Formula; Symmetry; Case; Method; Result; experiment
orthorhombic rubidium iodate; Pmn2₁; -; MACE-MPA-0 (machine-learned potential); volume per atom 20.0 Å^3/atom; RbIO3 (Pm-3m): volume = 18.47 Å³/atom (diffraction)
hexagonal Zr₅AlSn₃; P6₃/mcm; neutral Zr vacancy defect (Vac_Zr) (7-fold site), 36-atom cell; r²SCAN; density of states within about 0.4 eV of the Fermi energy 0.659 states/eV per atom; -